Compound, Symmetry, experiment, Theory, Volume [Å³/atom]
Ti3Ru2O10, P42/mnm, -, r2SCAN+U, 10.5
Cr2ZrGeTe6, Fdd2, -, r2SCAN+rVV10, 28.0
Ba3HfSe5, P4/mbm, -, r²SCAN, 32.7
α-SnSe, Pnma, SnSe (Fm-3m): volume 27.27 Å³/atom (diffraction), vdW-DF3-opt2, 27.0
ScRu3Ge, Pnma, -, r²SCAN, 15.1
In4As2S3, Cc, -, r2SCAN+rVV10, 27.6
NiPd2Au2, C2/m, -, r²SCAN, 15.3
Li11Ni13O32, R32, -, r²SCAN, 9.0